First-principles data

DFT-PBEsol gives trigonal Ru3Co6Cu5 (space group P3m1) (+0.5% uniaxial strain parallel to [0001]) a density of states within about 0.4 eV of the Fermi level of 0.987 states/eV per atom, a spin polarisation near the Fermi level of -21.24 %, a largest spin moment on one atom of 1.599 μB, an energy relative to the unstrained cell of 0.247 meV/atom and a uniaxial stress, positive in tension of 1.516 GPa.
Measurements on ZnS (F-43m) find a volume of 20.51 Å³/atom (diffraction). PET-OMAD-S+D3(BJ) (machine-learned potential) gives sphalerite (ZnS) a volume of 18.7 Å³/atom.
DFT-PBE predicts that rhombohedral Ag3BiS3 (space group R3c) has a mean electron mass of 0.45 m_e.
DFT-HSE06 gives HgZnSe2 (space group P3m1) (+1.6% biaxial strain in the (10-10) plane) a calculated band gap of 0.62 eV.
SevenNet-0 (machine-learned potential) predicts that rhombohedral ordered Cd3P0.5As1.5 (space group R-3m) has an energy of formation of 0.05 eV/atom.
DFT-PBEsol gives rhombohedral ordered GaAs0.2Sb0.8 (space group R3m) an energy of formation of -0.14 eV/atom.
PET-OMat-S (machine-learned potential) gives rhombohedral LuNbC2 (space group R-3m) a volume of 12.7 Å³/atom.
CHGNet 0.3.0 (machine-learned potential) gives a two-dimensional structure of GaS (isotropic in-plane strain of +3%) an energy relative to the unstrained cell of 8.528 meV/atom and a mean in-plane stress, positive in tension of 1.466 N/m.
rev-vdW-DF2 gives cubic Sn3As4 (space group Fd-3m) an energy of formation of 0.17 eV/atom.
MACE-MPA-0 (machine-learned potential) predicts that a two-dimensional structure of GeBiGaTe4 has an energy of formation of -0.19 eV/atom.
As measured, unstrained LaTaN2O (phase not stated) has an optical gap of 2.0 eV (powder, diffuse reflectance onset). HSE06@PBE gives orthorhombic LaTaN2O (space group Fmmm) (-2% uniaxial strain parallel to [010]) a calculated band gap of 1.94 eV.
PW91 gives dhcp Al (+1% isotropic strain within the (0001) plane) a density of states within about 0.2 eV of the Fermi level of 0.415 states/eV per atom and a mean Fermi velocity of 12.91 10⁵ m/s.
In experiments on PbSe (Fm-3m), the longitudinal speed of sound is 3220 m/s (NaCl type), the transverse speed of sound is 1760 m/s, or 1.76 km/s (NaCl type) and the Debye temperature is 138 K (200 K, calorimetric). GFN1-xTB (tight binding) predicts that clausthalite (PbSe) has a longitudinal speed of sound in a polycrystal of 4.196 km/s, a transverse speed of sound in a polycrystal of 2.296 km/s and an elastic Debye temperature of 257.3 K.
PBE+U predicts that trigonal TlPbCrF6 (space group P-31c) has an energy of formation of -2.69 eV/atom.
In experiments on GaN (P63mc), the C44 is 105 GPa (single crystal, 300 K), the Poisson's ratio is 0.23 (wurtzite), the microindentation hardness is 12 GPa (300 K), the longitudinal speed of sound is 8 km/s (wurtzite), the transverse speed of sound is 4.444 km/s (single crystal, average of measured single-crystal elastic constants) and the Debye temperature is 600 K (wurtzite). GFN1-xTB (tight binding) gives wurtzite GaN (space group P63mc) an elastic constant C44 of 42.48 GPa, a Poisson's ratio (Hill average) of 0.270, a Vickers hardness (empirical estimate) of 7.989 GPa, a longitudinal speed of sound in a polycrystal of 5.598 km/s, a transverse speed of sound in a polycrystal of 3.140 km/s and an elastic Debye temperature of 443.0 K.
DFT-r2SCAN predicts that hexagonal ReRh3 (space group P63/mmc) has a density of states within about 0.2 eV of the Fermi level of 1.099 states/eV per atom.
DFT-PBE predicts that WMoN2 (space group P-3m1) (at 8 GPa) has a volume of 9.9 Å³/atom.
DFT-PBE predicts that hexagonal CoTe (space group P63/mmc) (+0.75% isotropic strain within the (0001) plane) has a strain normal to the (0001) plane of -0.571 %.
DFT-PBE predicts that tetragonal ordered Sn2.5Ge1.5C (space group I-4m2) has a density of states within about 0.2 eV of the Fermi level of 0.128 states/eV per atom.
PBE+D3(BJ) predicts that hexagonal SnReS4 (space group P-6m2) has a volume of 19.6 Å³/atom.
DFT-PBE gives a two-dimensional structure of AsSbSTe2 a lattice constant a of 4.057 Å, a mean distance to the nearest neighbour of 2.864 Å, a height between the outermost atoms of 6.670 Å, a shortest distance from Sb to its first shell of neighbours of 2.902 Å and a longest distance from Sb to its first shell of neighbours of 2.965 Å.
In experiments on LiScAs2O7 (C2), a = 6.79, b = 8.532, c = 4.845 Å (single crystal, 293 K, single-crystal X-ray diffraction, on the paper's own axes). DFT-PBEsol predicts that monoclinic LiScAs2O7 (space group C2) has a lattice constant a of 6.766 Å, a lattice constant b of 8.588 Å, a lattice constant c of 4.881 Å, a density of 3.785 g/cm³, a mean distance to the nearest neighbour of 1.763 Å and a β of the conventional cell of 103.9 °.
In experiments on C (Fd-3m), the smallest direct gap is 7.3 eV (diamond). HSEsol gives C (space group Fd-3m) a calculated smallest direct gap of 6.988 eV.
Experimentally, LiNbO3 (R3c) at ambient pressure has a smallest direct gap of 4.3 eV (single crystal, 298 K, direct transition). HSE06@PBE predicts that paraelectric LiNbO3 (space group R-3c) (pressurized to 8 GPa) has a calculated smallest direct gap of 4.713 eV.
DFT-PBEsol predicts that orthorhombic Ta2O5 (space group Cmmm) (+1% isotropic strain within the (100) plane) has a longest distance from Ta to its first shell of neighbours of 2.212 Å and a strain normal to the (100) plane of -0.690 %.
PBE+SOC predicts that WGeSi (space group I4mm) has a density of states within about 0.2 eV of the Fermi level of 0.156 states/eV per atom and a mean Fermi velocity of 4.762 10⁵ m/s.
DFT-r2SCAN predicts that rock-salt NbN has a density of states within about 0.2 eV of the Fermi level of 0.504 states/eV per atom.
HSE06@PBE predicts that cubic ordered Sn0.125Si0.875 (space group P-43m) has a calculated band gap of 0.73 eV.
In the lab, unstrained GeCrTe3 (R-3) shows a volume of 27.36 Å³/atom (270 K, diffraction). SevenNet-l3i5+D3(BJ) (machine-learned potential) predicts that rhombohedral GeCrTe3 (space group R-3) (+1% isotropic strain within the (0001) plane) has a volume of 27.1 Å³/atom.
PET-MAD-S 1.6 (machine-learned potential) predicts that monoclinic WTi3O8 (space group P2/m) has a shear modulus (Hill average) of 102.0 GPa and a Young's modulus (Hill average) of 265.6 GPa.
Experimentally, LaCu5 (P6/mmm) has a = 5.186, c = 4.11 Å (D2d). DFT-PBEsol predicts that CaCu5-type LaCu5 has a density of 8.343 g/cm³, a mean distance to the nearest neighbour of 2.572 Å, a lattice constant a of 5.101 Å, a lattice constant c of 4.033 Å and a mean distance from the La site to its 18 nearest neighbours of 3.149 Å.
In experiments on SnS2 (P-3m1), a = 3.647, c = 5.899 Å (2H) and the density is 4.47 g/cm³. PBE+D3(BJ) gives 2H-SnS2 (space group P-3m1) a lattice constant a of 3.669 Å, a lattice constant c of 5.806 Å, a density of 4.484 g/cm³, a mean distance to the nearest neighbour of 2.583 Å and a shortest distance from Sn to another atom of 2.583 Å.